| formula | symmetry | system | functional | remark | result | experiment |
|---|---|---|---|---|---|---|
| SiC | P6_3/mmc, #194 | +2% strain along the [11-20] axis, no transverse cell relaxation | PW91 | - | density of states within about 0.2 eV of the Fermi energy 0.109 states/eV per atom | - |
| KLaZr2O6 | Amm2, #38 | - | SevenNet-0 (machine-learned potential) | - | average volume per atom 14.8 Å3/atom | - |
| LuTeF | R-3m, #166 | - | DFT (PBE) | - | hole effective mass mh* harmonically averaged over directions 0.251 m_0 | - |
| MnNbP2 | P-3m1, #164 | pressure: 3 GPa | DFT (PBE) | - | volumetric strain -1.942 % | - |
| ScMn5Sn2C2 | I4/mmm | - | DFT (PBE) | - | length of lattice vector a 5.704 Å; cell length c 8.600 Å; mass per unit volume 6.896 g/cm3; mean nearest-neighbor separation 2.212 Å | - |
| HoOs2Sn2 | I4/mmm, #139 | - | DFT (PBEsol) | - | length of lattice vector a 4.400 Å; cell length c 10.89 Å; mass per unit volume 12.33 g/cm3; mean nearest-neighbor separation 2.746 Å | - |
| SnGeSiN4 | Pm | -1% uniaxial strain along [100] | DFT (PBEsol) | - | distance from Ge to its farthest first-shell neighbor 1.886 Å; mean transverse normal strain 0.249 % | - |
| AlIn3NSb3 | R3m, #160 | (0001)-plane biaxial strain: +1.2% | DFT (PBEsol) | - | length of lattice vector a 8.587 Å; cell length c 10.30 Å; mass per unit volume 5.685 g/cm3; mean nearest-neighbor separation 2.334 Å; minimum first-shell distance around In 2.280 Å; distance from In to its farthest first-shell neighbor 2.280 Å | - |
| K3SbS4 | R3c, #161 | - | DFT (PBE) | - | hole effective mass mh* harmonically averaged over directions 1.883 m_0 | - |
| ReO3-type WO3 | - | - | DFT (PBEsol) | - | average volume per atom 13.6 Å3/atom | WO3 (P21/c): volume = 13.24 Å³/atom (diffraction) |
| SiS2 | I-42d | on the lattice of GeS2 | HSE06@PBE | - | calculated direct band gap 4.358 eV | - |
| InGa3Al2N6 | Pm, #6 | +2% strain along the [010] axis, no transverse cell relaxation | DFT (r2SCAN) | - | mean nearest-neighbor separation 1.932 Å; minimum first-shell distance around Al 1.889 Å; distance from Al to its farthest first-shell neighbor 1.957 Å | - |
| HfSiC2 | P3m1, #156 | - | PET-OMAD-S (machine-learned potential) | - | average volume per atom 13.0 Å3/atom | - |
| Co7Cu | C2/m | -0.5% uniaxial strain along [001] | DFT (PBEsol) | - | distance from Cu to its farthest first-shell neighbor 2.488 Å; mean transverse normal strain 0.202 % | - |
| Hf2TaC3 | C2/m, #12 | 50% unlike-species pairs, C2/m ordering | DFT (PBEsol) | - | ΔEf -0.92 eV per atom | - |
| WSSe | - | atomically thin sheet, +3% in-plane uniaxial strain perpendicular to the shortest lattice vector, other dimensions fixed | PBE0@PBE | - | calculated direct band gap 2.708 eV | - |
| Co2Si | P6_3/mmc, #194 | - | GFN1-xTB (tight binding) | - | average volume per atom 10.9 Å3/atom | Co2Si (Pnma): volume = 10.89 Å³/atom (diffraction) |
| Li2AuP | Cmcm, #63 | - | PBE+D3(BJ) | doubtful: the cell is unstable against strain in DFT | K0 48 GPa | - |
| BaSrTi2O6 | P4mm | -1.5% biaxial strain in the (001) plane | rSCAN | - | E_strain 5.997 meV/atom; avg. in-plane stress (+ = tension) -4.970 GPa | - |
| Ga2AlBN4 | Cm, #8 | - | MACE-MPA-0 (machine-learned potential) | - | average volume per atom 9.9 Å3/atom | - |
| HfTiSi4 | Amm2, #38 | - | PET-OMAD-S (machine-learned potential) | - | average volume per atom 14.9 Å3/atom | - |
| BaAl2ZrO6 | P4/mmm | - | MACE-MPA-0 (machine-learned potential) | without LO-TO splitting | ω_max(Γ) 831 cm-1 | - |
| Pb3ZrTi2O9 | P4/mmm | - | DFT (r2SCAN) | - | average electron effective mass 0.79 m_0 | - |
| LaTiO2Te | P4/mmm, #123 | - | DFT (PBEsol) | - | average volume per atom 18.2 Å3/atom | - |
| In4Ga3As3Sb4 | Cm | at 1.5 GPa | DFT (PBEsol) | - | average volume per atom 28.4 Å3/atom | - |
| Y2CoSn8 | P4/mmm, #123 | - | SevenNet-0 (machine-learned potential) | - | K0 63 GPa | - |
| Mg2CdZn2O5 | R3m, #160 | (10-10)-plane biaxial strain: +1.5% | DFT (LDA) | - | average volume per atom 12.5 Å3/atom | - |
| YLuO3 | P3m1, #156 | - | DFT (PBE) | - | Debye characteristic temperature from elastic data 322.4 K | - |
| CuAlTe2 | P3m1, #156 | - | DFT (PBE) | without LO-TO splitting | ω_max(Γ) 346 cm-1 | - |
| Sc3In3GaN7 | R3m | +1.5% biaxial strain in the (0001) plane | DFT (PBEsol) | - | average electron effective mass 0.30 m_0 | - |
| CoFe | P2/c, #13 | - | DFT (PBEsol) | - | magnetic moment 2.16 μB per atom | CoFe (CuZn type, Pm-3m): saturation moment per atom = 2.35 μB (0 K, ordered state) |
| BaZrO3 | I4/mcm, #140 | - | DFT (PBEsol) | - | length of lattice vector a 5.911 Å; cell length c 8.381 Å; mass per unit volume 6.274 g/cm3; mean nearest-neighbor separation 2.247 Å; minimum first-shell distance around Ba 2.857 Å | BaZrO3 (cubic perovskite, Pm-3m): density = 6.24 g/cm³ |